AsInPd₅ [P4/mmm] was studied in GGA-PBEsol, where its phonon-limited resistivity at 300 K along the best direction equals 8.42 μΩ cm, its ratio of the highest to the lowest resistivity by direction equals 1.69, its phonon-limited resistivity at 77 K by Ziman's formula equals 2.09 μΩ cm, its rise of the phonon-limited resistivity with temperature at 300 K equals 0.353 % per K, its Drude lifetime of the electrons at 300 K equals 40.4 fs and its plasma energy in PBEsol equals 3.24 eV.
Within GGA-PBEsol, B₂N₂ScZr₂ [R3̄m] is found to have a phonon-limited resistivity at 300 K along the best direction of 9.73 μΩ cm, a ratio of the highest to the lowest resistivity by direction of 1.86, a phonon-limited resistivity at 77 K by Ziman's formula of 0.56 μΩ cm, a rise of the phonon-limited resistivity with temperature at 300 K of 0.495 % per K, a Drude lifetime of the electrons at 300 K of 18.6 fs and a plasma energy in PBEsol of 4.79 eV.
AuFe₄Pd₃ [I4/mmm] was studied in GGA-PBEsol, where its phonon-limited resistivity at 300 K along the best direction equals 3.38 μΩ cm, its mean spin polarisation of a current that phonons alone scatter equals 87 %, its size of the mean spin polarisation of a current that phonons alone scatter equals 87 % and its largest spin polarisation along any direction of a current that phonons alone scatter equals 89 %.
Ag₃Mn [P4/mmm] was studied in GGA-PBEsol, where its phonon-limited resistivity at 300 K along the best direction equals 9.49 μΩ cm, its size of the mean spin polarisation of a current that phonons alone scatter equals 0.00 % and its largest spin polarisation along any direction of a current that phonons alone scatter equals 0.00 %.
Os2B [P63/mmc] was studied in r²SCAN, where its phonon-limited resistivity at 300 K along the best direction equals 7.72 μΩ cm, its ratio of the highest to the lowest resistivity by direction equals 1.20, its phonon-limited resistivity at 77 K by Ziman's formula in r2SCAN equals 1.02 μΩ cm, its rise of the phonon-limited resistivity with temperature at 300 K in r2SCAN equals 0.403 % per K, its Drude lifetime of the electrons at 300 K in r2SCAN equals 16.2 fs and its plasma energy in r2SCAN equals 5.89 eV.
MnNi₇ [Fm3̄m] was studied in GGA-PBEsol, where its phonon-limited resistivity at 300 K along the best direction equals 3.59 μΩ cm, its mean spin polarisation of a current that phonons alone scatter equals 73 %, its size of the mean spin polarisation of a current that phonons alone scatter equals 73 % and its largest spin polarisation along any direction of a current that phonons alone scatter equals 73 %.
HfN [P63/mmc] was studied in GGA-PBEsol, where its phonon-limited resistivity at 300 K along the best direction equals 17.84 μΩ cm, its ratio of the highest to the lowest resistivity by direction equals 3.33, its phonon-limited resistivity at 77 K by Ziman's formula equals 4.06 μΩ cm, its rise of the phonon-limited resistivity with temperature at 300 K equals 0.424 % per K, its Drude lifetime of the electrons at 300 K equals 6.0 fs and its plasma energy in PBEsol equals 4.95 eV. Experimentally, HfN (Fm-3m) has a plasma energy of 8.09 eV (film, 295 K, Drude-Lorentz fit to published optical spectra).
LaPtSi2 [Cmcm] was studied in r²SCAN, where its phonon-limited resistivity at 300 K along the best direction equals 15.88 μΩ cm, its ratio of the highest to the lowest resistivity by direction equals 2.18, its phonon-limited resistivity at 77 K by Ziman's formula in r2SCAN equals 2.59 μΩ cm, its rise of the phonon-limited resistivity with temperature at 300 K in r2SCAN equals 0.380 % per K, its Drude lifetime of the electrons at 300 K in r2SCAN equals 12.1 fs and its plasma energy in r2SCAN equals 4.56 eV.
Ni2SbTe2 [P63/mmc] was studied in r²SCAN, where its phonon-limited resistivity at 300 K along the best direction equals 22.87 μΩ cm, its ratio of the highest to the lowest resistivity by direction equals 3.86, its phonon-limited resistivity at 77 K by Ziman's formula in r2SCAN equals 5.69 μΩ cm, its rise of the phonon-limited resistivity with temperature at 300 K in r2SCAN equals 0.352 % per K, its Drude lifetime of the electrons at 300 K in r2SCAN equals 13.9 fs and its plasma energy in r2SCAN equals 3.41 eV.
FeNi₂Pt [P4/mmm] was studied in GGA-PBEsol, where its phonon-limited resistivity at 300 K along the best direction equals 3.06 μΩ cm, its mean spin polarisation of a current that phonons alone scatter equals 90 %, its size of the mean spin polarisation of a current that phonons alone scatter equals 90 % and its largest spin polarisation along any direction of a current that phonons alone scatter equals 90 %.
Nb3Ge2 [P4/mbm] was studied in r²SCAN, where its phonon-limited resistivity at 300 K along the best direction equals 51.43 μΩ cm.
Sc5MgB4N4 [R-3m] was studied in GGA-PBEsol, where its phonon-limited resistivity at 300 K along the best direction equals 19.93 μΩ cm, its ratio of the highest to the lowest resistivity by direction equals 69.41, its phonon-limited resistivity at 77 K by Ziman's formula equals 0.83 μΩ cm, its rise of the phonon-limited resistivity with temperature at 300 K equals 0.553 % per K, its Drude lifetime of the electrons at 300 K equals 27.2 fs and its plasma energy in PBEsol equals 2.46 eV.
B₆BeSiZr₄ [Pmm2] was studied in r²SCAN, where its phonon-limited resistivity at 300 K along the best direction equals 9.01 μΩ cm, its ratio of the highest to the lowest resistivity by direction equals 1.34, its phonon-limited resistivity at 77 K by Ziman's formula in r2SCAN equals 0.67 μΩ cm, its rise of the phonon-limited resistivity with temperature at 300 K in r2SCAN equals 0.479 % per K, its Drude lifetime of the electrons at 300 K in r2SCAN equals 34.0 fs and its plasma energy in r2SCAN equals 3.73 eV.
Within r²SCAN, CuLa₂SeSi [P6₃/mmc] (spin-orbit: if heavy) is found to have a phonon-limited resistivity at 300 K along the best direction of 43.04 μΩ cm, a ratio of the highest to the lowest resistivity by direction of 2.89, a phonon-limited resistivity at 77 K by Ziman's formula in r2SCAN, with any correction for spin-orbit coupling of 9.58 μΩ cm, a rise of the phonon-limited resistivity with temperature at 300 K in r2SCAN, with any correction for spin-orbit coupling of 0.356 % per K, a Drude lifetime of the electrons at 300 K in r2SCAN, with any correction for spin-orbit coupling of 13.4 fs and a plasma energy in r2SCAN, with any correction for spin-orbit coupling of 2.57 eV.
Within r²SCAN, Ge₈Mg₂Ni₉ [P3̄1m] is found to have a phonon-limited resistivity at 300 K along the best direction of 12.68 μΩ cm, a ratio of the highest to the lowest resistivity by direction of 3.55, a phonon-limited resistivity at 77 K by Ziman's formula in r2SCAN of 4.17 μΩ cm, a rise of the phonon-limited resistivity with temperature at 300 K in r2SCAN of 0.358 % per K, a Drude lifetime of the electrons at 300 K in r2SCAN of 13.8 fs and a plasma energy in r2SCAN of 3.81 eV.
Within r²SCAN, La₃O₄P₂Ru₂ [I4/mmm] (spin-orbit: if heavy) is found to have a phonon-limited resistivity at 300 K along the best direction of 20.46 μΩ cm, a ratio of the highest to the lowest resistivity by direction of 936.75, a phonon-limited resistivity at 77 K by Ziman's formula in r2SCAN, with any correction for spin-orbit coupling of 3.19 μΩ cm, a rise of the phonon-limited resistivity with temperature at 300 K in r2SCAN, with any correction for spin-orbit coupling of 0.406 % per K, a Drude lifetime of the electrons at 300 K in r2SCAN, with any correction for spin-orbit coupling of 25.1 fs and a plasma energy in r2SCAN, with any correction for spin-orbit coupling of 2.52 eV.
C54-titanium disilicide (spin-orbit: if heavy) was studied in r²SCAN, where its phonon-limited resistivity at 300 K along the best direction equals 10.33 μΩ cm, its ratio of the highest to the lowest resistivity by direction equals 1.13, its phonon-limited resistivity at 77 K by Ziman's formula in r2SCAN, with any correction for spin-orbit coupling equals 0.73 μΩ cm, its rise of the phonon-limited resistivity with temperature at 300 K in r2SCAN, with any correction for spin-orbit coupling equals 0.424 % per K, its Drude lifetime of the electrons at 300 K in r2SCAN, with any correction for spin-orbit coupling equals 15.5 fs and its plasma energy in r2SCAN, with any correction for spin-orbit coupling equals 5.32 eV.
Within GGA-PBEsol, Ga₈Mg₂Ni₉ [R3̄m] is found to have a phonon-limited resistivity at 300 K along the best direction of 4.13 μΩ cm, a ratio of the highest to the lowest resistivity by direction of 7.05, a phonon-limited resistivity at 77 K by Ziman's formula of 1.42 μΩ cm, a rise of the phonon-limited resistivity with temperature at 300 K of 0.366 % per K, a Drude lifetime of the electrons at 300 K of 21.8 fs and a plasma energy in PBEsol of 4.82 eV.
Within GGA-PBEsol, IrSb₂Ta₉ [P3̄] is found to have a phonon-limited resistivity at 300 K along the best direction of 275.42 μΩ cm, a ratio of the highest to the lowest resistivity by direction of 1.20, a phonon-limited resistivity at 77 K by Ziman's formula of 57.81 μΩ cm, a rise of the phonon-limited resistivity with temperature at 300 K of 0.347 % per K, a Drude lifetime of the electrons at 300 K of 5.2 fs and a plasma energy in PBEsol of 1.80 eV.
Within GGA-PBEsol, AlCo₂Fe₂Ni [P3̄m1] is found to have a phonon-limited resistivity at 300 K along the best direction of 5.97 μΩ cm, a mean spin polarisation of a current that phonons alone scatter of 92 %, a size of the mean spin polarisation of a current that phonons alone scatter of 92 % and a largest spin polarisation along any direction of a current that phonons alone scatter of 96 %.
Within GGA-PBEsol, C₅LiO₂Ti₆ [R3̄m] is found to have a phonon-limited resistivity at 300 K along the best direction of 18.58 μΩ cm, a ratio of the highest to the lowest resistivity by direction of 42.80, a phonon-limited resistivity at 77 K by Ziman's formula of 1.06 μΩ cm, a rise of the phonon-limited resistivity with temperature at 300 K of 0.541 % per K, a Drude lifetime of the electrons at 300 K of 20.0 fs and a plasma energy in PBEsol of 2.98 eV.
Co₄Fe₂HfMn [I4/mmm] was studied in GGA-PBEsol, where its phonon-limited resistivity at 300 K along the best direction equals 23.23 μΩ cm, its mean spin polarisation of a current that phonons alone scatter equals 83 %, its size of the mean spin polarisation of a current that phonons alone scatter equals 83 % and its largest spin polarisation along any direction of a current that phonons alone scatter equals 86 %.
Within r²SCAN, Ca₂Cu₂SSi₂Y [R3̄m] is found to have a phonon-limited resistivity at 300 K along the best direction of 17.04 μΩ cm.
Within GGA-PBEsol, FePd₃ [R3̄m] is found to have a phonon-limited resistivity at 300 K along the best direction of 3.56 μΩ cm, a mean spin polarisation of a current that phonons alone scatter of 94 %, a size of the mean spin polarisation of a current that phonons alone scatter of 94 % and a largest spin polarisation along any direction of a current that phonons alone scatter of 95 %.
Within GGA-PBEsol, Ge₂Mn₂Th [I4/mmm] is found to have a phonon-limited resistivity at 300 K along the best direction of 63.25 μΩ cm, a size of the mean spin polarisation of a current that phonons alone scatter of 0.00 % and a largest spin polarisation along any direction of a current that phonons alone scatter of 0.00 %.
Within r²SCAN, AgBaInMg₃ [P6̄m2] (spin-orbit: if heavy) is found to have a phonon-limited resistivity at 300 K along the best direction of 19.85 μΩ cm, a ratio of the highest to the lowest resistivity by direction of 1.75, a phonon-limited resistivity at 77 K by Ziman's formula in r2SCAN, with any correction for spin-orbit coupling of 5.46 μΩ cm, a rise of the phonon-limited resistivity with temperature at 300 K in r2SCAN, with any correction for spin-orbit coupling of 0.349 % per K, a Drude lifetime of the electrons at 300 K in r2SCAN, with any correction for spin-orbit coupling of 9.0 fs and a plasma energy in r2SCAN, with any correction for spin-orbit coupling of 4.43 eV.
Within r²SCAN, Na2PdH2 [I4/mmm] (spin-orbit: if heavy) is found to have a phonon-limited resistivity at 300 K along the best direction of 27.43 μΩ cm, a ratio of the highest to the lowest resistivity by direction of 13.68, a phonon-limited resistivity at 77 K by Ziman's formula in r2SCAN, with any correction for spin-orbit coupling of 4.94 μΩ cm, a rise of the phonon-limited resistivity with temperature at 300 K in r2SCAN, with any correction for spin-orbit coupling of 0.491 % per K, a Drude lifetime of the electrons at 300 K in r2SCAN, with any correction for spin-orbit coupling of 42.7 fs and a plasma energy in r2SCAN, with any correction for spin-orbit coupling of 1.70 eV.
Ag₃FeMn₂ [P4/nmm] was studied in GGA-PBEsol, where its phonon-limited resistivity at 300 K along the best direction equals 37.46 μΩ cm, its size of the mean spin polarisation of a current that phonons alone scatter equals 0.00 % and its largest spin polarisation along any direction of a current that phonons alone scatter equals 0.00 %.
AlB2-type scandium diboride was studied in GGA-PBEsol, where its phonon-limited resistivity at 300 K along the best direction equals 7.23 μΩ cm, its ratio of the highest to the lowest resistivity by direction equals 1.16, its phonon-limited resistivity at 77 K by Ziman's formula equals 0.18 μΩ cm, its rise of the phonon-limited resistivity with temperature at 300 K equals 0.562 % per K, its Drude lifetime of the electrons at 300 K equals 20.1 fs and its plasma energy in PBEsol equals 5.67 eV.
Within GGA-PBEsol, L10 NiPd [P4/mmm] is found to have a phonon-limited resistivity at 300 K along the best direction of 2.82 μΩ cm, a mean spin polarisation of a current that phonons alone scatter of 71 %, a size of the mean spin polarisation of a current that phonons alone scatter of 71 % and a largest spin polarisation along any direction of a current that phonons alone scatter of 71 %.
Within GGA-PBEsol, LiTi5C4O2 [P-3m1] is found to have a phonon-limited resistivity at 300 K along the best direction of 10.27 μΩ cm, a ratio of the highest to the lowest resistivity by direction of 65.18, a phonon-limited resistivity at 77 K by Ziman's formula of 0.60 μΩ cm, a rise of the phonon-limited resistivity with temperature at 300 K of 0.532 % per K, a Drude lifetime of the electrons at 300 K of 31.5 fs and a plasma energy in PBEsol of 3.19 eV.
Within GGA-PBEsol, CoGe [P-62m] is found to have a phonon-limited resistivity at 300 K along the best direction of 2.24 μΩ cm, a ratio of the highest to the lowest resistivity by direction of 23.74, a phonon-limited resistivity at 77 K by Ziman's formula of 0.86 μΩ cm, a rise of the phonon-limited resistivity with temperature at 300 K of 0.372 % per K, a Drude lifetime of the electrons at 300 K of 32.8 fs and a plasma energy in PBEsol of 4.91 eV.